First-principles data

Crystal & Symmetry & Case & Functional & Remark & Result & measured \\
\hline
tetragonal CdHg$_{3}$Te$_{4}$ & I$\bar{4}$2m & at 3 GPa & r2SCAN & without LO-TO splitting & highest phonon wavenumber at q = 0 (without LO–TO splitting) 165 cm⁻¹ & - \\
ZrNbWPd & Immm & - & HSE06 & without LO-TO splitting & highest phonon wavenumber at q = 0 (without LO–TO splitting) 248 cm⁻¹ & - \\
tetragonal AgAuMg$_{2}$ & P4/mmm & - & PBEsol & - & compression modulus 83 GPa & - \\
tetragonal GeSi$_{3}$W$_{2}$ & P4/nmm & - & TM & - & ΔE$_{f}$ -0.42 eV per atom & - \\
hexagonal As$_{2}$Ca$_{3}$P & P$\bar{6}$2m & +1.5% uniaxial strain along [0001], other dimensions held & PBEsol & - & density of states within about 0.4 eV of the Fermi energy 0.113 states/eV per atom; strain energy per atom 1.697 meV/atom; axial stress under uniaxial loading (tensile positive) 1.436 GPa & - \\
B1 CaO & - & +1.6% uniaxial strain along [110], other dimensions held & r2SCAN & - & static relative permittivity 14.8 & unstrained CaO (Fm-3m): static permittivity 11.8 (283 K, dielectric measurement at 2 MHz) \\
trigonal Mg$_{5}$O$_{6}$Zn & P$\bar{3}$m1 & at 5 GPa & LDA & - & computed band gap 3.76 eV & - \\
rhombohedral Br$_{3}$Mo & R$\bar{3}$c & - & PBEsol+SOC & not the ground state; doubtful: a missing or small moment may come from starting with too little spin, or none & magnetic moment per atom 0.09 μ_B/atom & - \\
MgHgZn2Te4 & P-4m2 & - & PBEsol & - & mean atomic volume 30.8 Å^3/atom & - \\
CdAu5Ag2 & Immm & - & MACE-MPA-0 (machine-learned potential) & - & ΔE$_{f}$ -0.09 eV per atom & - \\
Cu2AlBSe4 & I-4 & - & PET-OMAD-S (machine-learned potential) & - & ΔE$_{f}$ -0.36 eV per atom & - \\
tetragonal Ge$_{2}$Pt$_{3}$SnTi$_{3}$ & I$\bar{4}$m2 & - & PBEsol & - & ΔE$_{f}$ -0.87 eV per atom & - \\
monoclinic GeMo$_{2}$Si$_{3}$ & C2 & on the lattice of Ti2GeSi3 & HSE03+SOC & - & computed band gap 0.00 eV & - \\
Nb2CrFe & Fm-3m & - & MACE-MPA-0 (machine-learned potential) & - & Hill shear modulus 57.26 GPa; aggregate Young's modulus Y (VRH) 157.6 GPa; elastic stiffness constant C$_{11}$ 359.1 GPa; elastic stiffness constant C$_{12}$ 138.5 GPa; elastic stiffness constant C$_{44}$ 35.72 GPa; ν$_{H}$ 0.376 & - \\
tetragonal AlIr$_{3}$V$_{2}$ & P4/mmm & - & r2SCAN & - & density of states within about 0.4 eV of the Fermi energy 0.728 states/eV per atom & - \\
rhombohedral Pb$_{3}$Se$_{3}$SnTe & R3m & - & HSE06 & - & computed band gap 0.62 eV & - \\
monoclinic KS$_{2}$Sb & C2/c & -0.75% uniaxial strain along [010] & B1WC & - & computed E$_{g}$ (direct) 2.460 eV & unstrained KS2Sb (C2/c): band gap 1.67 eV (polycrystal, 300 K, database entry flagged as not calculated) \\
CrAg8 & I4/mmm & - & HSE06 & - & computed band gap 0.00 eV & - \\
SnSe2 & P-4m2 & - & r2SCAN+D3(BJ) & - & computed E$_{g}$ (direct) 0.833 eV & SnSe2 (P-3m1): smallest direct gap 1.62 eV (optical measurement) \\
InTaO4 & Cmmm & +4.5% biaxial strain in the (001) plane & HSE06 & - & computed band gap 3.79 eV & - \\
ZrCuSiAs-type LaZnAsO & P4/nmm & - & PBEsol & - & mean atomic volume 18.4 Å^3/atom & - \\
orthorhombic Ag$_{4}$CaP$_{2}$ & Cmmm & - & PET-MAD-S 1.6 (machine-learned potential) & - & lowest zone-center optical phonon frequency (negative if imaginary) 67.62 cm⁻¹ & - \\
SnCd3SeTe3 & R3m & - & PET-OMAD-S (machine-learned potential) & - & ΔE$_{f}$ -0.31 eV per atom & - \\
orthorhombic Al$_{2}$As$_{3}$In$_{2}$N & Amm2 & - & r2SCAN & - & computed band gap 0.00 eV & - \\